compound; symmetry; system; functional; result; observed
ZnGa5; Cmmm; -; DFT-PBEsol; D(E) averaged from about 0.2 eV below to about 0.2 eV above E_F 0.346 states/eV per atom; -
L12 Fe3Ga; Pm-3m; -1.5% uniaxial strain along [111]; DFT (LDA); "D(E) averaged from about 0.2 eV below to about 0.2 eV above E_F 0.798 states/eV per atom; average Fermi velocity 2.586 10⁵ m/s; spin polarisation of the electronic states near the Fermi level 5.89 %; largest on-site spin moment 2.160 μB; energy relative to the unstrained structure 2.840 meV per atom; uniaxial stress (+ tensile, − compressive) -5.274 GPa"; unstrained Fe3Ga (Fm-3m): ordered moment = 1.7 μB (for Fe)